Computed values

Sn2GePb5 in Pm, +3% (001) biaxial strain; PBEsol (remark: without LO-TO splitting); top zone-centre optical mode: 164 cm⁻¹
Ge3S3SeTe2 in P31m; rev-vdW-DF2; volume: 23.6 Å³/atom
Nb2WVC4 (niobium tungsten vanadium carbide) in P3m1; r2SCAN (remark: doubtful); phonon resistivity ρph perpendicular to c at T = 300 K: 77.48 μΩ·cm; phonon contribution to the c-axis resistivity at 300 K: 388.0 μΩ·cm; EPC constant λ: 1.927; electronic mean free path ℓ at 300 K: 1.151 nm
Ti2Mn3Fe intermetallic in R-3m, constrained to the Sc2Mn3Fe lattice; SevenNet-0 (machine-learned potential); lowest zone-centre optic mode frequency (negative when imaginary): 90.20 cm⁻¹
HfTeH2 in R3m; PBEsol; ΔEf: -0.61 eV atom⁻¹
VWS2Se2 in Cm, on the lattice of MoWS2Se2; optB88-vdW; DOS near EF (about ±0.2 eV): 0.538 states/eV per atom
TaRuSb in F-43m; PBEsol (remark: without LO-TO splitting); top zone-centre optical mode: 235 cm⁻¹
In5B2Sb3As4 in R3m; OFR2; DOS near EF (about ±0.4 eV): 0.098 states/eV per atom
Ba2Cu3AgO4 (barium copper silver oxide) in C2/m, +2% strain applied along the [010] axis; r2SCAN; strain energy per atom: 1.626 meV atom⁻¹; axial stress under uniaxial loading (tensile positive): 1.502 GPa
MgCd2HgS4 (magnesium cadmium mercury sulfide) in Pm, -2.4% strain applied along the [001] axis; PBEsol; lowest zone-centre optic mode frequency (negative when imaginary): 30.12 cm⁻¹
Zr2TiSe3H3I3 in Cm; r2SCAN+rVV10; hole eff. mass (directional harmonic avg.): 0.888 mₑ
Ti3ZnC (titanium zinc carbide) in Pm-3m; PET-OMat-S (machine-learned potential); lowest zone-centre optic mode frequency (negative when imaginary): 159.3 cm⁻¹
monoclinic Nb6C5 in C2/m; HSE06; lowest zone-centre optic mode frequency (negative when imaginary): 170.6 cm⁻¹
LiNbPtCd in F-43m; LC-ωPBE; calculated electronic band gap: 5.08 eV
Cu2SnSiP4 in I-4; PBEsol (remark: without LO-TO splitting); top zone-centre optical mode: 451 cm⁻¹
InAlP2 in P-4m2, +0.5% biaxial strain in the (110) plane; SevenNet-l3i5 (machine-learned potential); strain energy per atom: 0.372 meV atom⁻¹; mean in-plane stress (negative in compression): 0.510 GPa
KNa2BN2 in I4/mmm; PBEsol; lowest zone-centre optic mode frequency (negative when imaginary): 91.87 cm⁻¹
La3Y2LuSb3P3 in Cm; r2SCAN; average nearest-neighbor distance at the 6-coordinate P site: 2.965 Å
AlNbO4 (aluminum niobium oxide) in F-43m; mBEEF (remark: doubtful); hole eff. mass (directional harmonic avg.): 2.340 mₑ
NiAs-type PdTe, -0.5% (0001) biaxial strain; PBEsol (remark: without LO-TO splitting); top zone-centre optical mode: 182 cm⁻¹
trigonal BaSi2 in P-3m1; rMS-RPBEl; volume: 25.7 Å³/atom [experimental value: volume = 25.20 Å³/atom (diffraction)]
CaYAgTe3 in Cmcm; TASK; hole eff. mass (directional harmonic avg.): 0.457 mₑ
Ba3MgO (barium magnesium oxide) in Pm-3m, +2% (001) biaxial strain; LDA; volume: 32.1 Å³/atom
V7Rh in Im-3m; r2SCAN+SOC; DOS near EF (about ±0.2 eV): 1.203 states/eV per atom